PBEsol predicts that Nowotny–Juza LiMgAs (at 20 GPa) has a calculated smallest direct gap of 3.042 eV. GW (G0W0 from PBEsol) gives LiZnN (space group F-43m) a calculated smallest direct gap of 1.526 eV. Measurements on it find a band gap of 1.91 eV (at an unstated temperature). PBE+D3(BJ) predicts that wurtzite cadmium(II) selenide (-2% biaxial strain in the (0001) plane) has a calculated smallest direct gap of 0.557 eV. As measured, unstrained CdSe (P63mc) has a band gap of 1.73 eV (bulk). LDA predicts that BN (boron nitride) (space group P-6m2) has a calculated smallest direct gap of 4.272 eV. When BN (hexagonal (h-BN), P63/mmc) is measured, the smallest direct gap is 6.45 eV (film, doped, 300 K, photocurrent excitation spectroscopy). TASK gives defect chalcopyrite cadmium gallium sulfide (at 3 GPa) a calculated smallest direct gap of 3.887 eV. When CdGa2S4 (thiogallate, I-4) at ambient pressure is measured, the smallest direct gap is 3.25 eV (300 K, forbidden transition, optical). PBEsol+D3(BJ) predicts that rock-salt sodium bromide (at 0.5 GPa) has a calculated smallest direct gap of 4.299 eV. Experimentally, NaBr (Fm-3m) at ambient pressure has a band gap of 7.7 eV (single crystal). PBEsol gives SrMg2Sb2 (space group P-3m1) (+2% biaxial strain in the (0001) plane, other dimensions held) a calculated smallest direct gap of 1.247 eV. HSE06 predicts that TiNiSi (space group F-43m) has a calculated smallest direct gap of 1.809 eV. GW (G0W0 from PBE) predicts that zinc-blende ZnS (+1% uniaxial strain along [111]) has a calculated smallest direct gap of 3.313 eV. Experimentally, unstrained ZnS (zincblende, F-43m) has a band gap of 3.7 eV (300 K). GLLB-SC gives CaMg2N2 (calcium magnesium nitride) (space group P-3m1) (-2.4% biaxial strain in the (0001) plane) a calculated smallest direct gap of 4.423 eV. Measurements on unstrained CaMg2N2 (P-3m1) find a band gap of 3.25 eV (powder, optical reflectance). PBE+D3 gives MgS (magnesium sulphide) (space group Fm-3m) (on the lattice of MgSe) a calculated smallest direct gap of 2.614 eV. PBEsol predicts that B4 zinc(II) oxide (+3.6% biaxial strain in the (0001) plane) has a calculated smallest direct gap of 0.751 eV. As measured, unstrained ZnO (P63mc) has a band gap of 3.3 eV (298 K).